First-principles data

Within r2SCAN+U, MnCr<sub>5</sub>O<sub>16</sub> in P2/m is found to have a maximum local magnetic moment of 2.52 Bohr magnetons, a volume magnetization μ<sub>0M</sub> of 0.00 T and an energy by which FM order is favored over the best competing order of -4 meV per magnetic atom.
Within r2SCAN+U+rVV10, Tl<sub>2</sub>NiMnBr<sub>6</sub> in P2<sub>1</sub>/c is found to have a maximum local magnetic moment of 4.49 Bohr magnetons, a volume magnetization μ<sub>0M</sub> of 0.13 T and an energy by which FM order is favored over the best competing order of -80 meV per magnetic atom.
Within PBE+U, LaMn<sub>3</sub>V<sub>4</sub>O<sub>12</sub> in C2/m (remark: the magnetic order is undecided) is found to have a maximum local magnetic moment of 4.16 Bohr magnetons, a volume magnetization μ<sub>0M</sub> of 0.54 T, a magnitude of the spin polarization at the Fermi level of 100 % and an energy by which FM order is favored over the best competing order of -3 meV per magnetic atom.
LiGdPb6 in P63/mmc was studied in r²SCAN (remark: the magnetic order is undecided), where its maximum local magnetic moment equals 7.14 Bohr magnetons, its volume magnetization μ<sub>0M</sub> equals 0.37 T and its magnitude of the spin polarization at the Fermi level equals 19 %.
Within r²SCAN, VIrSi in Pnma is found to have a maximum local magnetic moment of 1.80 Bohr magnetons, a volume magnetization μ<sub>0M</sub> of 0.00 T, a magnitude of the spin polarization at the Fermi level of 0.0 % and an energy by which FM order is favored over the best competing order of -110.4 meV per magnetic atom.
Gd<sub>2</sub>Co<sub>3</sub>As in R-3m was studied in r²SCAN, where its maximum local magnetic moment equals 7.25 Bohr magnetons, its volume magnetization μ<sub>0M</sub> equals 0.00 T and its magnitude of the spin polarization at the Fermi level equals 0.0 %.
CoFe<sub>2</sub>RuO<sub>6</sub> in R3 was studied in r2SCAN+U, where its maximum local magnetic moment equals 3.88 Bohr magnetons, its volume magnetization μ<sub>0M</sub> equals 0.57 T, its magnitude of the spin polarization at the Fermi level equals 100 % and its energy by which FM order is favored over the best competing order equals -55.7 meV per magnetic atom.
CsTi<sub>2</sub>Po<sub>2</sub>O in P4/mmm was studied in r²SCAN, where its maximum local magnetic moment equals 0.76 Bohr magnetons, its volume magnetization μ<sub>0M</sub> equals 0.00 T, its magnitude of the spin polarization at the Fermi level equals 0.0 % and its energy by which FM order is favored over the best competing order equals -75 meV per magnetic atom.
Within r²SCAN, La<sub>3</sub>Mn<sub>3</sub>Fe<sub>2</sub>O<sub>12</sub> in P1 is found to have a maximum local magnetic moment of 4.08 Bohr magnetons, a volume magnetization μ<sub>0M</sub> of 0.61 T and an energy by which FM order is favored over the best competing order of -124 meV per magnetic atom.
Within r2SCAN+U, MgCo<sub>2</sub>O<sub>3</sub> in P-3m1 is found to have a maximum local magnetic moment of 2.60 Bohr magnetons, a volume magnetization μ<sub>0M</sub> of 0.00 T and an energy by which FM order is favored over the best competing order of -37 meV per magnetic atom.
Within r²SCAN, NaTiO2 in Pmmn is found to have a maximum local magnetic moment of 0.57 Bohr magnetons, a volume magnetization μ<sub>0M</sub> of 0.00 T, a magnitude of the spin polarization at the Fermi level of 0.0 % and an energy by which FM order is favored over the best competing order of -50 meV per magnetic atom.
Within r²SCAN, Gd<sub>2</sub>MgSe<sub>4</sub> in I-42d is found to have a maximum local magnetic moment of 6.98 Bohr magnetons, a volume magnetization μ<sub>0M</sub> of 0.00 T and an energy by which FM order is favored over the best competing order of -1 meV per magnetic atom.
Ba<sub>5</sub>Mn<sub>6</sub>C<sub>2</sub>P<sub>6</sub> in Pm was studied in r²SCAN, where its maximum local magnetic moment equals 3.69 Bohr magnetons, its volume magnetization μ<sub>0M</sub> equals 0.00 T, its magnitude of the spin polarization at the Fermi level equals 1 % and its energy by which FM order is favored over the best competing order equals -460 meV per magnetic atom.
PaAsTe in I4/mmm was studied in r2SCAN+rVV10, where its maximum local magnetic moment equals 0.45 Bohr magnetons, its volume magnetization μ<sub>0M</sub> equals 0.00 T, its magnitude of the spin polarization at the Fermi level equals 0.0 % and its energy by which FM order is favored over the best competing order equals -8 meV per magnetic atom.
Within PBE, MnGa<sub>4</sub> in Im-3m is found to have a maximum local magnetic moment of 1.21 Bohr magnetons, a volume magnetization μ<sub>0M</sub> of 0.00 T, a magnitude of the spin polarization at the Fermi level of 0.0 % and an energy by which FM order is favored over the best competing order of -45 meV per magnetic atom. When it is measured, the ordered moment is 0.8 μB (for Mn, at 1.5 K, by neutron powder diffraction, on a polycrystal).
cubic strontium molybdate(IV) in Pm-3m was studied in r²SCAN, where its maximum local magnetic moment equals 0.78 Bohr magnetons, its volume magnetization μ<sub>0M</sub> equals 0.00 T, its magnitude of the spin polarization at the Fermi level equals 0.0 % and its energy by which FM order is favored over the best competing order equals -95 meV per magnetic atom.
spinel cobalt orthogermanate was studied in r2SCAN+U+rVV10 (remark: the magnetic order is undecided), where its maximum local magnetic moment equals 2.61 Bohr magnetons, its volume magnetization μ<sub>0M</sub> equals 0.00 T and its energy by which FM order is favored over the best competing order equals 0.0 meV per magnetic atom. Experimentally, it has an ordered moment of 3.2 μB (spinel, for Co, neutron diffraction).
IrO2F2 in P21/c was studied in r2SCAN+rVV10, where its maximum local magnetic moment equals 0.71 Bohr magnetons, its volume magnetization μ<sub>0M</sub> equals 0.00 T, its magnitude of the spin polarization at the Fermi level equals 0.0 % and its energy by which FM order is favored over the best competing order equals -34.7 meV per magnetic atom.
Within r2SCAN+U, ScUF8 in P-4 (remark: the magnetic order is undecided) is found to have a maximum local magnetic moment of 0.86 Bohr magnetons, a volume magnetization μ<sub>0M</sub> of 0.10 T and an energy by which FM order is favored over the best competing order of 0.0 meV per magnetic atom.
CsPb<sub>2</sub>FeO<sub>6</sub> in Pm was studied in r2SCAN+U, where its maximum local magnetic moment equals 4.00 Bohr magnetons, its volume magnetization μ<sub>0M</sub> equals 0.00 T and its energy by which FM order is favored over the best competing order equals -4 meV per magnetic atom.
Within r²SCAN, Sc2TiFeRu4 in I41/amd is found to have a maximum local magnetic moment of 3.32 Bohr magnetons, a volume magnetization μ<sub>0M</sub> of 0.00 T, a magnitude of the spin polarization at the Fermi level of 0.0 % and an energy by which FM order is favored over the best competing order of -5 meV per magnetic atom.
Within r²SCAN, Ba3HfNb2O9 in P-3m1 (remark: the magnetic order is undecided) is found to have a maximum local magnetic moment of 0.25 Bohr magnetons, a volume magnetization μ<sub>0M</sub> of 0.00 T, a magnitude of the spin polarization at the Fermi level of 0.0 % and an energy by which FM order is favored over the best competing order of -3 meV per magnetic atom.
HfWI<sub>7</sub> in Cm was studied in r2SCAN+rVV10, where its maximum local magnetic moment equals 1.54 Bohr magnetons and its volume magnetization μ<sub>0M</sub> equals 0.00 T.
CsTl2CrTe3 in Pm was studied in r²SCAN (remark: the magnetic order is undecided), where its maximum local magnetic moment equals 3.22 Bohr magnetons, its volume magnetization μ<sub>0M</sub> equals 0.12 T and its energy by which FM order is favored over the best competing order equals 0.0 meV per magnetic atom.
Within r²SCAN, Ba<sub>2</sub>Cu<sub>3</sub>O<sub>4</sub>Br<sub>2</sub> in I4/mmm is found to have a maximum local magnetic moment of 0.62 Bohr magnetons and a magnitude of the spin polarization at the Fermi level of 50 %.
Within r2SCAN+U, Pb<sub>2</sub>Fe<sub>5</sub>O<sub>9</sub> in C2/m is found to have a maximum local magnetic moment of 3.93 Bohr magnetons, a volume magnetization μ<sub>0M</sub> of 0.00 T and an energy by which FM order is favored over the best competing order of -157 meV per magnetic atom.
Within r2SCAN+rVV10, Li3Cr2TcO6 in C2/m is found to have a maximum local magnetic moment of 2.30 Bohr magnetons, a volume magnetization μ<sub>0M</sub> of 0.00 T and an energy by which FM order is favored over the best competing order of -140.4 meV per magnetic atom.
BaReO<sub>3</sub> in Pm-3m was studied in r²SCAN, where its maximum local magnetic moment equals 1.21 Bohr magnetons, its volume magnetization μ<sub>0M</sub> equals 0.00 T and its energy by which FM order is favored over the best competing order equals -418 meV per magnetic atom.
Within r²SCAN, ScNbO<sub>3</sub> in R32 is found to have a maximum local magnetic moment of 0.53 Bohr magnetons, a volume magnetization μ<sub>0M</sub> of 0.00 T and a magnitude of the spin polarization at the Fermi level of 0.0 %.
Within r²SCAN, BaLaTiMoO<sub>6</sub> in Pc is found to have a maximum local magnetic moment of 1.39 Bohr magnetons, a volume magnetization μ<sub>0M</sub> of 0.00 T and an energy by which FM order is favored over the best competing order of -99 meV per magnetic atom.
Within r2SCAN+U+rVV10, R-phase bismuth ferrite is found to have a maximum local magnetic moment of 3.89 Bohr magnetons, a volume magnetization μ<sub>0M</sub> of 0.00 T and an energy by which FM order is favored over the best competing order of -218 meV per magnetic atom. As measured, it has an ordered moment of 3.75 μB (R3c, for Fe). As measured, BiFeO3 (R3c) has a saturation magnetisation of 0.0146 T (nanostructure, 300 K, weak ferromagnetism, nanocrystalline film, from hysteresis loop).
Within r²SCAN, Bi2Al2V2O9 in Pbam (remark: the magnetic order is undecided) is found to have a maximum local magnetic moment of 1.49 Bohr magnetons, a volume magnetization μ<sub>0M</sub> of 0.24 T and a magnitude of the spin polarization at the Fermi level of 100 %.